MACE-MPA-0 (machine-learned potential) gives ZnPdO2 in Pmna (+1% biaxial strain in the (010) plane) a volume of 12.6 Å³/atom.

PW91 gives LaCu2Si in R-3m a volume of 18.8 Å³/atom.

GGA-PBEsol gives Nb4Sb2O in P-6m2 a volume of 18.3 Å³/atom.

r²SCAN+rVV10 gives Cd3S2Se in C2 (remark: doubtful) a volume of 21.0 Å³/atom.

GGA-PBEsol predicts that SnN in Fm-3m has a volume of 14.1 Å³/atom.

optB88-vdW gives AgIn in P4/mmm (initial space group Cmmm) a volume of 21.5 Å³/atom.

GGA-PBEsol predicts that ScGaB2N4 in Amm2 has a volume of 8.9 Å³/atom.

GGA-PBEsol gives ordered Ge0.375Si0.625 in Amm2 (+3% equibiaxial strain in (001)) a volume of 21.6 Å³/atom.

GFN1-xTB (tight binding) predicts that NbWMo2S8 in P3m1 has a volume of 17.2 Å³/atom.

rev-vdW-DF2 gives B2 RuTi in Pm-3m a volume of 14.5 Å³/atom. When it is measured, the volume is 14.42 Å³/atom (diffraction).

DFT-LDA predicts that MnNiSSe in Pmc21 (+0.5% [100] uniaxial strain) has a volume of 16.5 Å³/atom.

WC gives TiVC2 in R-3m a volume of 9.4 Å³/atom.

MEAM (force field) predicts that TiNiAl in Amm2 (+2% [010] uniaxial strain) has a volume of 14.2 Å³/atom.

r²SCAN gives Ag in Fm-3m a volume of 17.3 Å³/atom. When it is measured, the volume is 17.06 Å³/atom (diffraction).

GGA-PBE gives ordered PtGe0.5Si0.5 in P21 a volume of 16.9 Å³/atom.

r²SCAN predicts that Au3Ge in Fm-3m (external pressure of 15 GPa) has a volume of 16.3 Å³/atom.

CHGNet 0.3.0 (machine-learned potential) predicts that ordered CoGe0.5Si0.5 in P21 (+1% [010] uniaxial strain) has a volume of 11.7 Å³/atom.

r²SCAN gives GeSnO3 in Amm2 a volume of 13.3 Å³/atom.

DFT-LDA predicts that bcc indium metal has a volume of 24.9 Å³/atom. As measured, In (I4/mmm) has a volume of 26.14 Å³/atom (diffraction).

GGA-PBEsol gives YMn2GeC in Cmcm (spin-unpolarized) a volume of 13.5 Å³/atom.

PET-OMAD-S (machine-learned potential) predicts that MgAg6Cl8 in Fm-3m has a volume of 21.3 Å³/atom.

GGA-PBEsol gives ZrMoCoSi2 in I-4m2 (-0.5% equibiaxial strain in (001)) a volume of 14.8 Å³/atom.

GGA-PBEsol gives MoCrBi4 in C2 a volume of 25.3 Å³/atom.

r²SCAN gives AsNbO4 in P-1 a volume of 13.8 Å³/atom.

GGA-PBE gives Cu2CdTiTe4 in I-42m a volume of 29.7 Å³/atom.

r²SCAN gives VPO5 in C2/c a volume of 11.2 Å³/atom. As measured, VPO5 (Pnma) has a volume of 11.87 Å³/atom (diffraction).

MACE-MPA-0 (machine-learned potential) gives H2CdGeO4 in Pm a volume of 9.4 Å³/atom.

GGA-PBEsol predicts that HfSi2O6 in C222 has a volume of 17.0 Å³/atom.

GGA-PBEsol predicts that Na2LiS3 in Amm2 (+2% equibiaxial strain in (001)) has a volume of 20.6 Å³/atom.

PET-OMat-S (machine-learned potential) gives Ca6N2SbAs in Fm-3m (-2.4% equibiaxial strain in (110)) a volume of 21.6 Å³/atom.

GGA-PBE predicts that ordered Sn0.4Ge0.6 in R-3m has a volume of 28.8 Å³/atom.

PET-MAD-S 1.6 (machine-learned potential) predicts that Sc2Hg3Sb4 in P-43m (external pressure of 1 GPa) has a volume of 31.7 Å³/atom.